Simulation summary

Formula; Space group; lab value; Functional; Mean atomic volume of the MLFF-optimized structure [Å3/atom]; MLFF-predicted E_form after MLFF relaxation [eV/atom]; Machine-learned force field energy above the hull of competing phases at MLFF-optimised geometries [meV atom⁻¹]
WN2; P-6m2; WN2 (R-3m): volume 13.18 Å³/atom (diffraction); the learned potential PET-MAD, at its own relaxed structure and not DFT's; 9.52; -0.329; 81
SrSc2O4; P2/c; -; the learned potential PET-MAD, at its own relaxed structure and not DFT's; 14.53; -3.607; 59
Hf2SnSe6; P-31m; -; the learned potential PET-MAD, at its own relaxed structure and not DFT's; 27.26; -1.134; 35
PdSiSe3; C2/m; -; the learned potential PET-MAD, at its own relaxed structure and not DFT's; 26.81; -0.482; 6